First-principles data

[DFT (r2SCAN)] cubic In1 Ni4 Tm1 in F-43m: Vzz at the Tm nucleus = 0.00 ×10²¹ V/m², Vzz at the Ni nucleus = -3.63 ×10²¹ V/m², ηQ(Ni) = 0.00, magnitude of the Ni quadrupole coupling constant = 14.2 MHz, Ni NQR frequency ν_NQR (highest line) = 7.11 MHz, Vzz at the In nucleus = 0.00 ×10²¹ V/m²
[DFT (r2SCAN)] monoclinic F2 Li1 O2 V1 in P2_1/c: average Bader charge of Li = 0.92 e, average Bader charge of V = 2.39 e, average Bader charge of O = -0.92 e, average Bader charge of F = -0.74 e
[DFT (r2SCAN)] trigonal Cs1 Fe1 H6 In1 in P312: average Bader charge of Cs = 0.82 e, average Bader charge of Fe = 0.43 e, average Bader charge of In = 1.18 e, average Bader charge of H = -0.41 e
[r2SCAN+rVV10] BaCeCuSeS2 in Cmcm: density-of-states mass of conduction electrons = 0.83 mₑ, effective conduction band density of states (300 K) = 1.9e+19 cm⁻³, E(next same-spin CB) − E(lowest CB) = 0.31 eV, hole density-of-states effective mass = 32 mₑ, valence band effective density of states Nv at 300 K = 4.5e+21 cm⁻³, energy offset ΔE to the next same-spin valence band = 0.00 eV
[DFT (r2SCAN)] Ni9Ga2S2 in I-4m2 (remark: metallic, and in good metals electrons carry most of the heat): bulk modulus divided by modulus of rigidity = 2.51, compressional wave velocity = 5.73 km s⁻¹, transverse elastic wave velocity vt = 2.92 km s⁻¹, average speed of sound = 3.27 km s⁻¹, Debye characteristic temperature = 426 K, minimum phonon thermal conductivity = 1.2 W/mK
[DFT (r2SCAN)] ThSi2 in P6/mmm: V/N = 20.4 Å3/atom [measured: volume = 19.35 Å³/atom (diffraction)]
[r2SCAN shifted to the HSE06 gap] trigonal Cs1 O8 Se2 Y1 in P-3: E_onset (direct absorption, α = 1/μm) = 6.78 eV, calculated optical absorption onset relative to Eg = 0.50 eV, E_onset (direct absorption, α = 10/μm) = 7.31 eV, direct-transition absorption coefficient α(589 nm) = 0.00 per μm, ideal solar cell efficiency for a 0.5 μm thick absorber with direct absorption only = 0.0 %
[DFT (r2SCAN)] Pt8B2P in C2/m: real permittivity ε′ at 633 nm = 1.9, imaginary part of the dielectric constant at a wavelength of 633 nm = 22
[r2SCAN+U] RbNi(SeO4)2 in R-3: ΔEf = -1.03 eV/atom
[DFT (r2SCAN)] double perovskite Gd2MgIrO6: single-crystal elastic constant C46 = -4.0 GPa
[r2SCAN+rVV10] monoclinic C15H12Br2O in Cc: elastic shear modulus = 4.0 GPa, elastic modulus = 10.7 GPa, transverse contraction ratio = 0.34, calculated density = 1.83 g/cc, bulk modulus (K) = 11.2 GPa, elastic anisotropy index Aᵁ = 1.9
[r2SCAN+rVV10] Cs4CeSm3S8 in R-3m: electron effective mass in the ab plane = 0.52 mₑ, electron effective mass along the c axis = 0.63 mₑ
[r2SCAN+rVV10] monoclinic Nb2 Ni1 Se6 in C2/m: elastic shear modulus = 20.8 GPa, elastic modulus = 53.4 GPa, transverse contraction ratio = 0.28, calculated density = 6.09 g/cc, bulk modulus (K) = 32.3 GPa, elastic anisotropy index Aᵁ = 4.2
[DFT (r2SCAN)] Mg2Pb in Pnma: unscreened Drude plasma frequency ħω_p = 3.52 eV, minimum unscreened ħω_p over polarizations = 3.06 eV, lowest plasmon frequency = 12.08 eV, opaque-surface solar absorptance α_sol = 40 %, daylight transmittance of a 10 nm film = 9 %, spectral width of the hyperbolic regime = 0.00 eV
[DFT (r2SCAN)] trigonal La1 O6 Te1 Y1 in P-31c: average Bader charge of La = 2.29 e, average Bader charge of Y = 2.26 e, average Bader charge of Te = 3.43 e, average Bader charge of O = -1.33 e
[DFT (r2SCAN)] orthorhombic Ba3 O6 Y2 in Pbam: ΔEf = -3.19 eV/atom
[r2SCAN+rVV10] monoclinic Np1 Sb2 Te6 Tl3 in C2/m: net magnetization = 0.00 Bohr magnetons per atom
[hybrid DFT (HSE06)] cubic Li1 Mg1 Na1 Si1 in F-43m: calculated energy band gap = 0.41 eV
[DFT (r2SCAN)] Bi12GeO20 in I23: energy separation between the two highest valence bands = 0.00 eV
[DFT (r2SCAN)] orthorhombic Be1 F3 Fr1 in Pnma: electron effective mass along the c axis = 0.41 mₑ, effective mass of electrons along the crystallographic a axis = 0.48 mₑ, b-axis electron effective mass = 0.50 mₑ
[DFT (r2SCAN)] tetragonal Cu1 Hf1 Ti1 in I4mm: density of states at the Fermi level with spin-orbit coupling = 0.48 per eV per atom, cohesive energy with SOC = 4.97 eV/atom
[DFT (r2SCAN)] monoclinic Am1 Fr5 O6 in C2/m: absolute value of the spin moment μS at the Am site (SOC included) = 0.22 Bohr magnetons, total spin moment M_spin with spin–orbit coupling (SOC) = 0.38 μB per formula unit
[DFT (r2SCAN)] tetragonal Cr1 O4 Sb1 in I-4m2, 121Sb Mössbauer spectrum: Sb IS vs. InSb = 7.73 mm/s, Sb quadrupole coupling constant = 6.64 mm/s, Vzz at the Sb nucleus = -15.1 ×10²¹ V/m², ηQ(Sb) = 0.00
[DFT (r2SCAN)] cubic Fe1 Mn1 Nb1 Ta1 in F-43m: Fe 3d orbital occupancy per atom = 6.8, DOS-weighted average of E − EF over occupied Fe 3d states = -2.21 eV